First-principles data

monoclinic Cs2Sn4Cl5Br5 (Cm, monoclinic) (+1.2% uniaxial strain along [100]) was studied in DFT-PBEsol, where its calculated direct gap Eg,dir equals 3.014 eV. Within RPBE, Ge3Si3N8 (R3) (on the lattice of Hf3Si3N8) is found to have a calculated direct gap Eg,dir of 0.593 eV. Within mBJ, rhombohedral YAlO3 (R-3, rhombohedral) (at 4 GPa) is found to have a calculated direct gap Eg,dir of 6.418 eV. Within DFT-PBE, a freestanding sheet of GeSb2Te4 is found to have a calculated direct gap Eg,dir of 0.825 eV. orthorhombic BaSrZr2O6 (Pmm2, orthorhombic) was studied in DFT-PBEsol, where its calculated direct gap Eg,dir equals 3.484 eV. Within DFT-PBEsol, Ge3N4 (P31c) (+2% biaxial strain in the (10-10) plane) is found to have a calculated direct gap Eg,dir of 2.028 eV. Within DFT-PBEsol, monoclinic La4Y2O9 (C2/m, monoclinic) (-0.75% biaxial strain in the (001) plane) is found to have a calculated direct gap Eg,dir of 3.888 eV. Within DFT-PBEsol, rhombohedral Ge9Si (R3m, rhombohedral) (-0.5% biaxial strain in the (0001) plane) is found to have a calculated direct gap Eg,dir of 0.203 eV. rhombohedral In2GaAlS6 (R3, rhombohedral) was studied in DFT-PBE, where its calculated direct gap Eg,dir equals 1.151 eV. orthorhombic CrO3 (Ama2, orthorhombic) (+1.5% uniaxial strain along [001]) was studied in DFT-HSE06 (remark: doubtful: the step to a band edge, which was taken from another method's bands, may not hold here), where its calculated direct gap Eg,dir equals 3.341 eV. Experimentally, unstrained CrO3 (Ama2) has an optical gap of 2.0 eV (crystalline). Within HSE06@PBE, alpha-Si3N4 (P31c, trigonal) (+0.5% biaxial strain in the (0001) plane) is found to have a calculated direct gap Eg,dir of 6.061 eV. In experiments on unstrained Si3N4 (P31c), the optical gap is 5.6 eV (powder, diffuse reflectance edge). Within DFT-PBE, cubic CaF2 (Fm-3m, cubic) is found to have a calculated direct gap Eg,dir of 7.392 eV. Experiment gives it a smallest direct gap of 12.1 eV (far-UV reflectance). Within DFT-PBEsol, monoclinic BaSrTi2O6 (Cm, monoclinic) is found to have a calculated direct gap Eg,dir of 2.291 eV. Measurements on BaSrTi2O6 (alloy, Pm-3m) find a smallest direct gap of 3.96 eV (film, optical transmittance). tetragonal Al2AsSb (P-4m2, tetragonal) (+2% biaxial strain in the (001) plane) was studied in revPBE, where its calculated direct gap Eg,dir equals 0.700 eV. Within HSE03, tetragonal Cu4TiS4 (I-42m, tetragonal) (at 10 GPa) is found to have a calculated direct gap Eg,dir of 2.564 eV. cubic BaSnO3 was studied in DFT-r2SCAN, where its calculated direct gap Eg,dir equals 1.894 eV. In experiments on BaSnO3 (Pm-3m), the smallest direct gap is 3.57 eV (cubic perovskite, single crystal, 300 K, STEM-EELS). Within r2SCAN+rVV10, Sn3GeTe4 (R3m) (+2.4% biaxial strain in the (10-10) plane, other dimensions held) is found to have a calculated direct gap Eg,dir of 0.168 eV. Within HSEsol, orthorhombic Sn3SiO8 (Pmmm, orthorhombic) (+1% biaxial strain in the (010) plane) is found to have a calculated direct gap Eg,dir of 2.275 eV. diamond cubic Si (Fd-3m) was studied in HSE06@PBE, where its calculated direct gap Eg,dir equals 3.279 eV. When Si (Fd-3m) is measured, the smallest direct gap is 3.4 eV (298 K, at Γ). trigonal Ba2SrO3 (P-3m1, trigonal) (at 1 GPa) was studied in DFT-PBE, where its calculated direct gap Eg,dir equals 2.402 eV. tetragonal Ba2ZrTiO6 (P4/mmm, tetragonal) (-3% biaxial strain in the (110) plane) was studied in PBE0, where its calculated direct gap Eg,dir equals 4.556 eV. Within r2SCAN+rVV10, monoclinic Ga3AlN2P2 (Cm, monoclinic) (remark: doubtful: the gap is so narrow that the bands may be crossed or inverted) is found to have a calculated direct gap Eg,dir of 0.242 eV. rhombohedral MgZnTe2 (R3m, rhombohedral) was studied in DFT-PBEsol, where its calculated direct gap Eg,dir equals 1.296 eV. A freestanding sheet of ZrSe2 was studied in DFT-HSE06, where its calculated direct gap Eg,dir equals 1.849 eV. Within DFT-PBE, rhombohedral LuGaO3 (R3c, rhombohedral) is found to have a calculated direct gap Eg,dir of 3.066 eV. Within DFT-PBE, a freestanding sheet of CdInAlTe4 is found to have a calculated direct gap Eg,dir of 0.305 eV. Within DFT-PBEsol, tetragonal HfZr3O8 (I-42m, tetragonal) (+2% uniaxial strain along [110], other dimensions held) is found to have a calculated direct gap Eg,dir of 4.073 eV. HfWO5 (C2) (at 8 GPa) was studied in PBE0@PBE, where its calculated direct gap Eg,dir equals 5.128 eV. Within DFT-PBEsol, hexagonal RbO (P-62m, hexagonal) is found to have a calculated direct gap Eg,dir of 2.048 eV. Within DFT (LDA), a freestanding sheet of MoSSe (+1% biaxial strain in its plane) is found to have a calculated direct gap Eg,dir of 1.472 eV. A freestanding sheet of IrBr3 was studied in HSEsol, where its calculated direct gap Eg,dir equals 3.185 eV. Cd2ZnTe3 (I-4m2) (-3% biaxial strain in the (001) plane) was studied in PBE0, where its calculated direct gap Eg,dir equals 2.146 eV.